DFT results

InGaP2 (P3m1) (at 1.5 GPa) was studied in DD-r²SCANH, where its calculated energy gap equals 1.58 eV. When InGaP2 (phase not stated) is measured, the band gap is 1.83 eV (p-type layer in tandem cell).

NbHfC2 (P-6m2, #187) was studied in PBEsol, where its volume equals 13.6 A^3/atom.

Within HSE06, InAlSSe2 (Cc, #9) is found to have a calculated energy gap of 2.45 eV.

Al2Sr2O5 (C2/m, #12) was studied in HSE06, where its lowest Γ-point phonon frequency excluding acoustic modes (imaginary reported as negative) equals 104.7 cm^-1.

AlBAs2 (R3m, #160) (-2% uniaxial strain along [1-100]) was studied in HSE06, where its calculated direct gap E_g,dir equals 1.357 eV, its elastic strain energy equals 3.825 meV per atom and its σ (uniaxial, tension positive) equals -3.378 GPa.

SnCu2Ti (P4/mmm, #123) was studied in rev-vdW-DF2, where its density of states N(E) averaged over approximately E_F ± 0.2 eV equals 0.747 states/eV per atom and its Fermi velocity averaged over the Fermi surface equals 3.240 10⁵ m/s.

Within optPBE-vdW, SnPb2CaTe4 (P2/m, #10) (remark: doubtful) is found to have an effective mass of electrons of 0.14 mₑ.

Within GFN1-xTB (tight binding), Ga3InP2As2 (R3m, #160) (+3.38% shear strain between [0001] and [1-100]) is found to have an elastic strain energy of 2.321 meV per atom and a shear stress of 0.940 GPa.

Cu2PtMn (I4/mmm, #139) (+3% uniaxial strain along [110]) was studied in PBEsol, where its density of states N(E) averaged over approximately E_F ± 0.2 eV equals 0.413 states/eV per atom, its Fermi velocity averaged over the Fermi surface equals 5.855 10⁵ m/s, its spin polarisation near the Fermi level equals -15.36 %, its largest local magnetic moment (spin contribution) equals 3.681 Bohr magnetons, its elastic strain energy equals 6.036 meV per atom and its σ (uniaxial, tension positive) equals 4.821 GPa.

Ge3C (P-4m2, #115) was studied in PBEsol, where its density of states N(E) averaged over approximately E_F ± 0.2 eV equals 0.109 states/eV per atom, its isotropic shear modulus μ (Hill approximation) equals 65.71 GPa, its Hill Young's modulus E_H equals 162.2 GPa, its elastic stiffness constant C11 equals 180.4 GPa, its elastic stiffness constant C12 equals 55.21 GPa and its elastic stiffness constant C13 equals 65.50 GPa.

Within PET-OMat-S (machine-learned potential), TaWGe2Si2 (Amm2, #38) is found to have a volume of 15.0 A^3/atom.

Within HSE06, KFrF2 (R-3m, #166) (-3.6% biaxial strain in the (0001) plane, other dimensions held) is found to have a calculated energy gap of 7.14 eV.

NiCuBa2Ge6 (Amm2, #38) was studied in r2SCAN (remark: without LO-TO splitting), where its highest optical phonon frequency at Γ equals 212 cm^-1.

Within MACE-MPA-0 (machine-learned potential), CeNa2CsCl6 (R3, #146) (remark: without LO-TO splitting) is found to have a highest optical phonon frequency at Γ of 228 cm^-1.

Within r²SCAN+rVV10, CoCs2S2F (P-3m1, #164) is found to have an effective mass of electrons of 1.00 mₑ.

SnAg2MgSe4 (I-4, #82) was studied in PET-OMat-S (machine-learned potential), where its formation enthalpy equals -0.50 eV atom⁻¹.

Within PBEsol, Ge3Sn (P-6m2, #187) (remark: metallic, and in good metals electrons carry most of the heat; the lattice part leaves out scattering by electrons, so may be too high) is found to have a lowest Γ-point phonon frequency excluding acoustic modes (imaginary reported as negative) of 34.61 cm^-1, an average κ_L at 300 K of 17.72 W/m·K, a lattice thermal conductivity κ_⊥ (normal to c) at 300 K of 19.97 W/m·K and a directionally averaged lattice thermal conductivity at 300 K without isotope scattering of 19.28 W/m·K.

AlIrTaLi (F-43m, #216) was studied in LDA, where its formation enthalpy equals -0.69 eV atom⁻¹.

Y3TaO7 (C2221) was studied in HSE06, where its calculated energy gap equals 5.23 eV.

Tl3La3S3Te2Se (Cm, #8) was studied in DD-RSH-CAM, where its calculated energy gap equals 2.46 eV.

ScAg2F5 (Immm, #71) was studied in PET-MAD-S 1.6 (machine-learned potential) (remark: doubtful: the cell is unstable against strain in DFT), where its isotropic shear modulus μ (Hill approximation) equals 17.65 GPa, its Hill Young's modulus E_H equals 47.82 GPa, its ν_VRH equals 0.355, its polycrystalline longitudinal elastic wave velocity v_l equals 3.912 km/s, its aggregate shear-wave velocity V_S equals 1.856 km/s and its θ_D^el equals 255.5 K.

Within r2SCAN, AlGaO3 (P2_1/m, #11) (remark: without LO-TO splitting) is found to have a highest optical phonon frequency at Γ of 835 cm^-1.

Within PET-OMat-S (machine-learned potential), Y2PtAg (Amm2) is found to have a lowest Γ-point phonon frequency excluding acoustic modes (imaginary reported as negative) of 75.87 cm^-1.

Bi3Mn6SeS2 (C2/m, #12) was studied in LDA, where its calculated energy gap equals 0.00 eV.

AlZnAgTi (Pmmm, #47) was studied in PBEsol, where its bulk modulus K equals 118 GPa.

GaAl2Bi3 (Imm2) was studied in r²SCAN+SOC, where its volume equals 32.4 A^3/atom.

PtSrGe3 (I4mm, #107) (+3.6% uniaxial strain along [001], other dimensions held) was studied in r2SCAN, where its mean nearest-neighbor separation equals 2.692 angstrom, its minimum distance from Pt to its nearest neighbors equals 2.526 angstrom and its first-shell Pt bond distance (max.) equals 2.533 angstrom.

Hf4BN3 (Pm-3m, #221) was studied in LAK, where its density of states N(E) averaged over approximately E_F ± 0.2 eV equals 0.249 states/eV per atom.

Ga5Sb3Te3 (Pmm2, #25) was studied in HSE06, where its calculated energy gap equals 0.71 eV.

Within r2SCAN, VP (Pnma, #62) is found to have a volume of 13.3 A^3/atom. In experiments on VP (P63/mmc), the volume is 13.62 Å³/atom (diffraction).

Within PBEsol, MgS (R3m) is found to have a lowest Γ-point phonon frequency excluding acoustic modes (imaginary reported as negative) of 44.01 cm^-1, an orientationally averaged electronic relative permittivity ε_r,∞ of 4.143, a long-wavelength index of refraction (isotropic average) of 2.035 and a Δn (n_e − n_o) of 0.009. In the lab, MgS (Fm-3m) shows a refractive index of 2.271 (at 589 nm, 298 K). In the lab, MgS (rock-salt, Fm-3m) shows an electronic permittivity of 5.11.

Mg2Hg5STe6 (R3m) was studied in PBEsol, where its formation enthalpy equals -0.35 eV atom⁻¹.